- Pb4SeS3 in Pm-3m, #221: PBE G_VRH 28.75 GPa, E_VRH 72.57 GPa, enthalpy of mixing ΔH_mix from the Fm-3m end members PbSe and PbS 10.02 meV atom⁻¹, Poisson's ratio from the Hill-averaged bulk and shear moduli 0.262, longitudinal sound speed in the polycrystalline material 3.458 km/s, speed of sound (shear waves, polycrystal) 1.963 km/s
- Sc2O3 in R-3c: MACE-MPA-0 (machine-learned potential) G_VRH 83.24 GPa, E_VRH 213.5 GPa, C11 299.1 GPa, C12 133.4 GPa, C13 97.60 GPa, C33 234.1 GPa; vs lab value: Sc2O3 (Ia-3): shear modulus 90.5 GPa (on a polycrystal); Sc2O3 (cubic, Ia-3): Young's modulus 200 GPa
- In2AlAs2Sb in P3m1: PBEsol G_VRH 25.83 GPa, E_VRH 66.84 GPa, C11 93.51 GPa, C12 37.86 GPa, C13 30.77 GPa, C33 100.8 GPa
- In3AlGaP3As2 in Cm, #8: PET-MAD-S 1.6 (machine-learned potential) G_VRH 34.32 GPa, E_VRH 87.54 GPa, highest zone-center phonon frequency of the computed cell 408.6 cm⁻¹, enthalpy of mixing ΔH_mix from the Cm end members In3Ga2P3As2 and In3Al2P3As2 -2.388 meV atom⁻¹, Poisson's ratio from the Hill-averaged bulk and shear moduli 0.275, Vickers hardness HV from an empirical formula 5.183 GPa
- PtInSn in Pmmn: MACE-MPA-0 (machine-learned potential) G_VRH 28.80 GPa, E_VRH 77.51 GPa
- Ba3SnO5 in I4/mcm: MACE-MPA-0+D3(BJ) (machine-learned potential) G_VRH 31.16 GPa, E_VRH 80.74 GPa, C11 97.99 GPa, C12 36.17 GPa, C13 53.76 GPa, C33 118.6 GPa
- GaAl3Sb4 in Pm, #6: r²SCAN G_VRH 32.37 GPa, E_VRH 81.27 GPa, Poisson's ratio from the Hill-averaged bulk and shear moduli 0.255, Vickers hardness HV from an empirical formula 4.888 GPa, longitudinal sound speed in the polycrystalline material 4.675 km/s, speed of sound (shear waves, polycrystal) 2.681 km/s
- HfTi3N2 in Amm2, #38: PET-OMAD-S (machine-learned potential) G_VRH 122.5 GPa, E_VRH 303.5 GPa, Poisson's ratio from the Hill-averaged bulk and shear moduli 0.239, longitudinal sound speed in the polycrystalline material 6.867 km/s, speed of sound (shear waves, polycrystal) 4.023 km/s, θD from elastic constants 567.7 K
- GeBi2Te4 in R3m, #160: rVV10 G_VRH 19.97 GPa, E_VRH 50.08 GPa, C11 68.23 GPa, C12 19.49 GPa
- Ta3Co2WMo3 in R3: EAM (force field) G_VRH 76.60 GPa, E_VRH 202.5 GPa, highest zone-center phonon frequency of the computed cell 225.9 cm⁻¹, enthalpy of mixing ΔH_mix from the P3m1 end members TaWMo and TaCoMo -13.20 meV atom⁻¹
- zinc silicon nitride in R3m, #160: PBE+D3(BJ) G_VRH 91.99 GPa, E_VRH 235.9 GPa, C11 328.2 GPa, C12 116.7 GPa, C13 91.59 GPa, C33 367.7 GPa
- ScAlN2 in P4/mmm, #123: PET-OMAD-S (machine-learned potential) G_VRH 173.6 GPa, E_VRH 406.8 GPa, enthalpy of mixing ΔH_mix from the Fm-3m end members ScN and AlN 186.7 meV atom⁻¹, Poisson's ratio from the Hill-averaged bulk and shear moduli 0.172, longitudinal sound speed in the polycrystalline material 10.23 km/s, speed of sound (shear waves, polycrystal) 6.440 km/s